Compound	Symmetry	System	experimental value	Functional	Remark	Result
gallium (Ga)	Cmcm	under an applied pressure of 12 GPa	Ga (Cmcm) at ambient pressure: volume 18.68 Å³/atom (257 K, diffraction)	DFT-r2SCAN	-	volume 16 A^3/atom
Bi3Ba6IBr2	C2/m	in the Sr6Bi3IBr2 lattice	-	DFT-PBEsol	-	softest optical mode frequency at q = 0 (negative if unstable) 41.18 cm⁻¹
Ag3Y6Al2In	Immm	-	-	DFT-r2SCAN	without LO-TO splitting	highest optical phonon frequency at Γ 241 cm⁻¹
copper niobate (CuNb2O6)	P-1	-	CuNb2O6 (phase not stated): band gap 1.9 eV (powder, p-type, solution combustion synthesis, calcined at 600 C)	DFT-HSE06	not the ground state	calculated band-gap energy 3.4 eV
indium telluride In3Te4	R-3m	uniaxially strained by +1.5% along [1-100]	-	rVV10	-	DOS within ~0.2 eV of EF 0.287 states/eV per atom; elastic strain energy 1.006 meV atom⁻¹; uniaxial stress (tension positive) 0.663 GPa
barium iridium platinum oxide Ba2IrPtO6	Fm-3m	-	-	DFT-r2SCAN	not the ground state	formation energy -1.6 eV/atom
magnesium cadmium zinc selenide MgCd2Zn3Se6	P3m1	in the MgCd2Zn3S6 lattice	-	DFT-PBEsol	without LO-TO splitting	highest optical phonon frequency at Γ 380 cm⁻¹
intermetallic Ni3ZnAl2	P4/mmm	-	-	r2SCAN+rVV10	-	volume 12 A^3/atom
PbSnSi2O8	Cmmm	-	-	PET-OMAD-S (machine-learned potential)	without LO-TO splitting	highest optical phonon frequency at Γ 791 cm⁻¹
RaCaSe2	R-3m	on the lattice of RaPbSe2	-	HISS	-	softest optical mode frequency at q = 0 (negative if unstable) 75.94 cm⁻¹
indium gallium aluminum phosphide InGa3Al3P7	R3m	in the InGa3Al3As7 lattice	-	DFT-HSE06	-	calculated minimum direct band gap 1.545 eV
SrMgO2	P4/nmm	-	-	evGW0@r2SCAN	-	calculated band-gap energy 5.5 eV
VTaMgO2F8	Cm	-	-	PET-OMat-S+D3(BJ) (machine-learned potential)	-	softest optical mode frequency at q = 0 (negative if unstable) 52.69 cm⁻¹
Al5P2As2Bi	R3m	-1.5% biaxial strain parallel to (0001), zero out-of-plane strain	-	PET-OMAD-S (machine-learned potential)	without LO-TO splitting	highest optical phonon frequency at Γ 445 cm⁻¹
calcium palladium copper nitride Ca2PdCuN2	Pmmm	-	-	PET-OMat-S (machine-learned potential)	-	volume 16 A^3/atom
intermetallic ScIrAg6	Fm-3m	in the ScIrRh6 lattice	-	DFT-PBEsol	-	bulk resistivity at room temperature 33 μΩ-cm